Simulation summary

[r2SCAN+rVV10] Cu2 O2 Sr1 [I4₁/amd]: computed electronic band gap = 2.03 eV; vs experimental value: band gap 3.3 eV (298 K)
[G0W0@r2SCAN, plus r2SCAN's shift by spin-orbit coupling] As1 Cs3 [P6₃cm], at the r2SCAN+rVV10 geometry: computed electronic band gap = 0.80 eV
[DD-r2SCANH] layered LiCoO₂ [R3̄m], DFT+U geometry obtained with the r2SCAN functional: computed electronic band gap = 4.42 eV
[optB88-vdW] cubic perovskite CsCaCl3 [Pm-3m]: computed electronic band gap = 5.45 eV
[r2SCAN+D4] alpha-CdSO₄: computed electronic band gap = 4.06 eV
[HSE06] Ba3 Cl1 In1 S4 [I4/mcm]: computed electronic band gap = 3.90 eV
[BEEF-vdW] mixed-valence perovskite CsAuCl₃: computed electronic band gap = 0.91 eV
[G0W0@r2SCAN with spin-orbit coupling] CrOCl [Pmmn], on the r2SCAN+U+rVV10 structure: computed electronic band gap = 3.08 eV; vs experimental value: band gap 2.8 eV
[HSE06] hexagonal LaBr₃: computed electronic band gap = 4.65 eV; vs experimental value: optical gap 5.4 eV (10 K, synchrotron luminescence excitation spectra)
[QSGW with the vertex] Bi12TiO20 [I23], on the r2SCAN structure: computed electronic band gap = 4.43 eV; vs experimental value: band gap 3.1 eV (sillenite, single crystal)
[r2SCAN+D3] Cd2SnO4 [Pbam]: computed electronic band gap = 1.17 eV
[HSEsol] Ti4O7 [P-1]: computed electronic band gap = 1.29 eV; vs experimental value: Ti4O7 (phase not stated): optical gap 0.25 eV (low-temperature phase, approximate, optical absorption onset)
[RPBE] cubic Hf3N4 [I-43d]: computed electronic band gap = 1.07 eV; vs experimental value: band gap 1.8 eV (cubic (c-Hf3N4))
[revTPSS] tetragonal CsO₂ [I4/mmm]: computed electronic band gap = 0.31 eV
[r2SCAN0] Ag2 Rb1 S4 Sb1 [P3₂21]: computed electronic band gap = 2.83 eV
[rVV10] zinc-blende CdSe [F-43m]: computed electronic band gap = 0.19 eV; vs experimental value: band gap 1.7 eV (zincblende, 300 K)
[r2SCAN0] Ba2 In1 Se5 Y1 [Cmc2₁]: computed electronic band gap = 3.06 eV; vs experimental value: band gap 2.31 eV (powder, diffuse reflectance)
[HSE06 with spin-orbit coupling] orthorhombic LaGaO₃ [Pnma], at the r²SCAN equilibrium geometry: computed electronic band gap = 5.42 eV; vs experimental value: band gap 4.4 eV (orthorhombic perovskite)
[B3LYP] Cl3 Cs1 In1 [I4/m], at the r2SCAN+rVV10 geometry: computed electronic band gap = 2.97 eV; vs experimental value: optical gap 3.0 eV (charge-ordered distorted double perovskite, 300 K, optical absorbance)
[HSE06] In1 Rb1 S2 [C2/c]: computed electronic band gap = 3.22 eV
[QSGW with the vertex] Na2In2SiS6 [Cc], on the r2SCAN structure: computed electronic band gap = 4.50 eV; vs experimental value: band gap 3.27 eV (monoclinic)
[r2SCANh] orthorhombic LaScO₃: computed electronic band gap = 5.51 eV; vs experimental value: band gap 6.0 eV (onset of optical conductivity)
[B3LYP] Nd2 Te3 [Pnma] (remark: 4f levels left out): computed electronic band gap = 1.13 eV; vs experimental value: Nd2 Te3 (phase not stated): band gap 0.8 eV
[revPBE] Cl1 Li1 O4 [Pnma]: computed electronic band gap = 5.70 eV